Computed values

When trigonal Rb2HfBr6 (P-3m1, trigonal) is calculated with r²SCAN, the electronic contribution to the dielectric constant from r2SCAN is 3.35. We ran r2SCAN+rVV10 on Li4ScH3O2 (R-3m) and found that its magnetic moment is 0.0 μB/atom. When monoclinic Rb2ScInO4 (P2/m, monoclinic) is calculated with HSE, the calculated smallest direct band-gap energy E_g,dir is 4.52 eV. We ran r²SCAN on NaLiSiO3 (Cc) and found that its crystallographic density D_x is 2.64 g/cm^3, its formation energy with respect to competing phases is 4 meV/atom and its crystal binding energy relative to isolated atoms is 5.28 eV atom⁻¹. When Re2OsSi2 (I4/mmm) is calculated with r²SCAN, the logarithmic moment ω_log of the Eliashberg spectral function at the r2SCAN level is 20.6 meV, the λ_L (clean limit, r2SCAN) is 47 nm, the r2SCAN superconducting coherence length in the clean limit is 1491 nm and the λ⟨ω²⟩ (r2SCAN) is 242 meV². We ran GGA-PBEsol on Zr2SnC MAX phase (P63/mmc) and found that its ρ_max/ρ_min over crystal directions is 1.79, its electron-phonon resistivity at 300 K along the direction of highest conductivity is 14.62 μΩ-cm and its electrical resistivity of a square nanowire 8 nm wide at 300 K is 27.6 μΩ-cm. We ran PBEsol, at 300 K with vibrations on hexagonal PrPdZn4 (P-6m2, hexagonal) and found that its atomic volume at 300 K with phonon contributions (PBEsol) is 17.45 Å³ per atom. We ran r2SCAN+rVV10 on cubic GaTeCl (P2_13, cubic) and found that its magnetic moment is 0.0 μB/atom. We ran r2SCAN+rVV10, from the optical spectrum on tetragonal RbCdIn7 (P4/mmm, tetragonal) and found that its free-carrier plasma energy is 5.21 eV. We ran GGA-PBEsol on rock salt erbium monosulfide and found that its fully quasi-harmonic average linear thermal expansivity at 300 K using the PBEsol functional is 11.5 10⁻⁶/K and its magnitude ratio of negative to positive mode contributions to the CTE at 300 K (PBEsol) is 0.0 %. Measurements on Ga2S3 (γ, F-43m) find a static permittivity of 7.5 (298 K, infrared reflectivity). We ran r2SCAN+rVV10 on orthorhombic gallium sesquisulfide (Imm2, orthorhombic) and found that its ε_s is 9. We ran rev-vdW-DF2 on tetragonal bismuth oxytelluride (I4/mmm, tetragonal) and found that its magnetic moment is 0.0 μB/atom. We ran isotropic Eliashberg theory in PBEsol on WC-type osmium monoboride and found that its isotropic Migdal–Eliashberg critical temperature is 0.0 K. When tetragonal ordered CuI0.5Br0.5 (I-42d, tetragonal) is calculated with r2SCAN+rVV10, the E_form is -0.2 eV atom⁻¹. Measurements on Cs2AgBiCl6 (Fm-3m) find a band gap of 2.77 eV (cubic double perovskite, powder, optical absorption). We ran G0W0 with the Bethe-Salpeter equation (from r2SCAN) on cubic cesium silver bismuth chloride (remark: estimated for the indirect exciton, with the direct one at 3.86 eV) and found that its calculated G0W0+BSE optical gap is 2.75 eV. We ran r²SCAN on MgCN2 (R-3m) and found that its effective hole mass m_h* along the direction of largest mass is 1.68 m_0, its energy separation to the next band at the valence band maximum is 0.00 eV, its min[E_CB2(k) − E_CB1(k)] for k near the CBM is 3.02 eV and its closest approach in energy of the top valence band to the next lower band around the VBM is 0.00 eV. Measurements on BaCl2 (α, Pnma) find a refractive index of 1.73 (at 589 nm). When Fe2P-type barium chloride is calculated with r2SCAN, of the electrons alone, the double refraction is 0.021 and the refractive index is 1.767. We ran GGA-PBE on orthorhombic AcIrB (Cmce, orthorhombic) and found that its volume per atom is 21 Å³ per atom. Measurements on KN3 (I4/mcm) find a static permittivity of 6.9. We ran r²SCAN on tetragonal potassium azide (P4/mmm, tetragonal) and found that its ε_s is 6. In the lab, LiTe3 (trigonal, P-3c1) shows a density of 5.53 g/cm³ (X-ray density). We ran r2SCAN+rVV10 on cubic LiTe3 (Im-3m, cubic) and found that its crystallographic density D_x is 5.71 g/cm^3, its formation energy with respect to competing phases is 7 meV/atom, its crystal binding energy relative to isolated atoms is 2.72 eV atom⁻¹ and its electronic DOS g(E_F) is 0.32 per eV per atom. When tetragonal Sc2ON (P4/mmm, tetragonal) is calculated with r²SCAN, the crystallographic density D_x is 4.48 g/cm^3, the formation energy with respect to competing phases is 24 meV/atom, the crystal binding energy relative to isolated atoms is 6.66 eV atom⁻¹ and the electronic DOS g(E_F) is 0.26 per eV per atom. When tetragonal lutetium oxyiodide (P4/nmm, tetragonal) is calculated with r²SCAN, the E_form is -2.9 eV atom⁻¹. We ran r²SCAN on BN (F-43m) and found that its magnetic moment is 0.0 μB/atom. When tetragonal ordered Mg0.8Zn0.2Te (I-4, tetragonal) is calculated with r2SCAN+rVV10, the volume per atom is 32 Å³ per atom.